Simulation summary

[DFT-r2SCAN] RhPdAs (space group P4/nmm), -0.8% uniaxial strain along [100]: length of lattice vector c = 6.182 angstrom, density = 10.15 g/cm^3, ⟨dNN⟩ = 2.411 angstrom, minimum first-shell distance around Pd = 2.398 angstrom, maximum first-shell bond length around palladium = 2.398 angstrom, average transverse strain = 0.281 %
[SevenNet-l3i5 (machine-learned potential)] KBiRu2O6 (space group P4/mmm): arithmetic mean of the Voigt and Reuss shear moduli = 46.84 GPa, Hill Young's modulus EH = 129.3 GPa, stiffness matrix element C11 = 237.4 GPa, stiffness matrix element C12 = 124.6 GPa, stiffness matrix element C13 = 160.9 GPa, stiffness matrix element C33 = 277.6 GPa
[HSE06+D3] C7H7FO4 (space group P-1): calculated bandgap = 3.70 eV
[TASK] 3R-tungsten disulfide: calculated direct gap Eg,dir = 2.160 eV [experimental value: smallest direct gap 2.06 eV (3R, 77 K, A exciton transition energy, exciton binding not added)]
[DFT-r2SCAN] Fe2AlB2 MAB phase, +2.4% (001) biaxial strain: net magnetic moment μ = 0.58 μB per atom [experimental value: Fe2AlB2 (Cmmm): net moment 0.48 μB/atom (at 2 K, by magnetometry, on a single crystal)]
[DFT-PBEsol] MgCdBe2S4 (space group P3m1): static dielectric constant κ = 8.4
[PET-MAD-S 1.6 (machine-learned potential)] Cs2PbTe2 (space group Ibam), -1.2% (001) biaxial strain: elastic strain energy = 1.377 meV/atom, mean in-plane normal stress in the tension-positive convention = -0.361 GPa
[DFT-r2SCAN] Pb4Sn3Se2Te5 (space group R3m) (remark: doubtful: it includes the strain energy of another functional's geometry): enthalpy of formation = -0.44 eV atom⁻¹